First-principles data

Hartree-Fock predicts that AgAuCdSiS4 [I-4] (remark: without LO-TO splitting) has a top optical phonon of 528 cm⁻¹.

hybrid DFT (HSE06) predicts that HgHf2Ti [P4/mmm] (remark: without LO-TO splitting) has a top optical phonon of 229 cm⁻¹.

As measured, GaN (F-43m) at ambient pressure has a highest zone-centre phonon of 552 cm⁻¹. DFT (r2SCAN) predicts that zinc-blende gallium nitride (6 GPa) (remark: without LO-TO splitting) has a top optical phonon of 573 cm⁻¹.

DFT-PBEsol predicts that In3BP4 [R3m] (remark: without LO-TO splitting) has a top optical phonon of 712 cm⁻¹.

In experiments on unstrained TaS2 (2H, P63/mmc), the highest zone-centre phonon is 404 cm⁻¹ (single crystal, 300 K, Raman spectroscopy). rev-vdW-DF2 gives 2H-tantalum disulfide (uniaxial [1-100] strain of +1.5%) (remark: without LO-TO splitting) a top optical phonon of 394 cm⁻¹.

PET-MAD-S 1.6 (machine-learned potential) predicts that HgNi [Pm-3m] (biaxially strained by -0.75% in the (001) plane) (remark: without LO-TO splitting) has a top optical phonon of 178 cm⁻¹.

PET-MAD-S 1.6 (machine-learned potential) gives BaTiF6 [Fm-3m] (remark: without LO-TO splitting) a top optical phonon of 637 cm⁻¹.

DFT (r2SCAN) gives NH4At [Imm2] (+1% biaxial strain in the (001) plane) (remark: without LO-TO splitting) a top optical phonon of 3424 cm⁻¹.

Experiment gives Sb2Se3 (orthorhombic Pbnm, Pnma) a highest zone-centre phonon of 213.3 cm⁻¹ (single crystal, Raman spectroscopy). DFT-PBEsol predicts that Sb2Se3 [Fdd2] (remark: without LO-TO splitting) has a top optical phonon of 202 cm⁻¹.

DFT-PBEsol predicts that TaPd3 [Pmmn] (remark: without LO-TO splitting) has a top optical phonon of 229 cm⁻¹.

DFT-PBEsol gives LuSc3N4 [P-43m] (remark: without LO-TO splitting) a top optical phonon of 602 cm⁻¹.

PET-OMAD-S (machine-learned potential) gives SnSi3 [P2/m] (remark: without LO-TO splitting) a top optical phonon of 467 cm⁻¹.

DFT (r2SCAN) gives SrPb2Br5Cl [Cm] (cell parameters taken from CaPb2Br5Cl) (remark: without LO-TO splitting) a top optical phonon of 205 cm⁻¹.

r²SCAN+D4 predicts that NaLiSrSiO4 [I-4] (biaxially strained by -3% in the (001) plane) (remark: without LO-TO splitting) has a top optical phonon of 899 cm⁻¹.

SevenNet-l3i5 (machine-learned potential) predicts that Cu2CaGeS2Te2 [Fmm2] (remark: without LO-TO splitting) has a top optical phonon of 313 cm⁻¹.

PET-OMat-S+D3(BJ) (machine-learned potential) gives CaMgAsI [R-3m] (remark: without LO-TO splitting) a top optical phonon of 293 cm⁻¹.

DFT (r2SCAN) predicts that BeHg3S4 [I-42m] (under biaxial strain of +1% in the (001) plane, other dimensions fixed) (remark: without LO-TO splitting) has a top optical phonon of 470 cm⁻¹.

DFT (r2SCAN) predicts that Ca5NbO6 [C2/m] (remark: without LO-TO splitting) has a top optical phonon of 438 cm⁻¹.

PET-OMat-S (machine-learned potential) gives Mn5S2Te3 [R3m] (remark: not the ground state; without LO-TO splitting) a top optical phonon of 285 cm⁻¹.

r²SCAN+D3(BJ) predicts that CCl2F2 (dichlorodifluoromethane) [Fdd2] (6 GPa) (remark: without LO-TO splitting) has a top optical phonon of 1125 cm⁻¹.

DFT (r2SCAN) gives Ni2PdS4 [Cmmm] (remark: without LO-TO splitting) a top optical phonon of 332 cm⁻¹.

DFT-PBEsol predicts that Ta4NbVC3 [P3m1] (remark: without LO-TO splitting) has a top optical phonon of 675 cm⁻¹.

DFT (r2SCAN) gives Hg2SeTe [I-42d] (remark: without LO-TO splitting) a top optical phonon of 162 cm⁻¹.

DFT (r2SCAN) gives FeSi-type PtAl (biaxially strained by -1.6% in the (111) plane) (remark: without LO-TO splitting) a top optical phonon of 357 cm⁻¹.

DFT-PBEsol gives BaAu3Ag2 [P6/mmm] (remark: without LO-TO splitting) a top optical phonon of 180 cm⁻¹.

DFT-PBEsol gives Ni2CuAl [I4/mmm] (remark: without LO-TO splitting) a top optical phonon of 335 cm⁻¹.

vdW-DF3-opt2 predicts that LaPt2Zn2 [P4/mmm] (remark: without LO-TO splitting) has a top optical phonon of 229 cm⁻¹.

DFT (r2SCAN) predicts that KBiW2O8 (potassium bismuth tungstate) [I-4] (cell parameters taken from AgBiW2O8) (remark: without LO-TO splitting) has a top optical phonon of 937 cm⁻¹.

DFT (r2SCAN) predicts that TaGe2 (tantalum digermanide) [P6222] (remark: without LO-TO splitting) has a top optical phonon of 250 cm⁻¹.

DFT (LDA) gives Cs2BaCl2Br2 [I4/mmm] (remark: without LO-TO splitting) a top optical phonon of 287 cm⁻¹.

hybrid DFT (HSE06) predicts that HgSc2SeTe3 [P1] (cell parameters taken from HgAl2SeTe3) (remark: without LO-TO splitting) has a top optical phonon of 294 cm⁻¹.

MACE-MPA-0 (machine-learned potential) gives Ir2InAl [P4/mmm] (remark: without LO-TO splitting) a top optical phonon of 313 cm⁻¹.